Computed values

Formula  Space group  Case  Method  Remark  Result  expt.
Al₃NP₂ (112̄0) surface  P3m1  5.4 Å film  MACE-MPA-0+D3(BJ) (machine-learned potential)  -  surface energy per unit area 0.96 J/m^2  -
anatase hafnium oxide (001) surface  -  7.8 Å film  PBEsol  -  theoretical lowest direct band-gap energy E_dir 3.842 eV  bulk HfO2 (monoclinic, P21/c): smallest direct gap = 5.61 eV (powder, 300 K, diffuse reflectance)
cubic inverse perovskite Ca₃GeO  -  -  PBEsol+D3  doubtful  aggregate compressional wave velocity V_P 6.438 km/s; v_t (polycrystal) 4.050 km/s; Debye temperature from elastic constants 488.4 K  -
W₃MoS₂Se₆  Pm  neutral W vacancy (site 1 of 3), 24-atom cell, from the pure elements  r²SCAN+rVV10  doubtful: it includes the strain energy of another functional's geometry  ΔE_f 5.05 eV  -
tungsten disulfide  -  vanadium at the W position in a sheet, 25% V  WC  -  vacuum work function 5.73 eV  -
D019 NbCo₃ (0001) surface  -  6.2 Å film  PBE  -  average nearest-neighbor distance 2.495 Å; slab thickness d between the centres of the outermost atoms 4.065 Å; minimum interatomic distance 2.452 Å  -
WHfS4  Pmma  -  LDA  -  mean atomic volume 18.5 Å^3/atom  -
MnP-type NiSi  Pnma  Ga substituting for Si, 1 in 16  r²SCAN+rVV10  -  D(E) averaged from about 0.4 eV below to about 0.4 eV above E_F 0.246 states/eV per atom  -
Bi2S3  -  P substituting for S (3-fold site) in a sheet, 16.7% P  PBE+D3(BJ)  doubtful  vacuum work function 6.23 eV  -
titanium monoselenide (101̄0) surface  P6₃/mmc  11.6 Å film  r²SCAN  -  vacuum work function 3.87 eV  -
HfSnS₄  Pc  -  HSE06  -  theoretical band gap E_g 0.99 eV  -
ScTaRu₂ (110) surface  Fm3̄m  6.7 Å film  LDA  doubtful  density of states at the Fermi level 0.987 states/eV per atom  -
orthorhombic tridymite (silica)  C222₁  (110) surface, 13.2 Å film  HSE06@PBE  -  EA 4.35 eV  SiO2 (amorphous): electron affinity = 0.9 eV (300 K, approximate)
wurtzite gallium arsenide (101̄0) surface  -  10.5 Å film  PBE  -  surface energy per unit area 0.48 J/m^2  GaAs (zinc-blende, F-43m): surface energy = 0.86 J/m² ((110) face)
Ga2Al3  Immm  (010) surface, 10.3 Å film  LDA  -  D(E) averaged from about 0.2 eV below to about 0.2 eV above E_F 0.452 states/eV per atom  -
Ga3Al2Sb5  R3m  (11-20) surface, 8.7 Å film  PET-OMat-S+D3(BJ) (machine-learned potential)  -  surface energy per unit area 0.70 J/m^2  -
ordered WS₀.₅Se₁.₅  Pmn2₁  isolated sheet, 1 layer  HSE06@PBE  doubtful  ionization energy 5.58 eV  -
V₄GaS₈ (001) surface  F4̄3m  4.9 Å film  PBE  -  EA 5.10 eV  -
ordered SnSe₀.₂₅S₀.₇₅  Pm  -  rev-vdW-DF2  -  m_e* 0.21 m0  -
lanthanum rhodate (001) surface  Pnma  5.4 Å film  PET-MAD-S 1.6 (machine-learned potential)  -  surface energy per unit area 1.45 J/m^2  -
ruthenium aluminide  -  slab cut parallel to the (110) plane, about 11 Å thick, with Ti for the outermost Al  PBE  -  average nearest-neighbor distance 2.583 Å; height difference Δz between the highest and lowest atoms 8.504 Å; nearest-neighbour distance from a substitution site to the rest of the slab 2.568 Å  -
AuAlAsBr (010) surface  Cc  22.8 Å film  PBE  -  theoretical band gap E_g 1.66 eV  -
monoclinic zinc tungstate (001) surface  -  9.9 Å film  LDA  -  EA 5.07 eV  -
spinel ZnGa2O4  Fd-3m  neutral Ga vacancy, 28-atom cell, from the pure elements  r²SCAN  -  ΔE_f 9.67 eV  -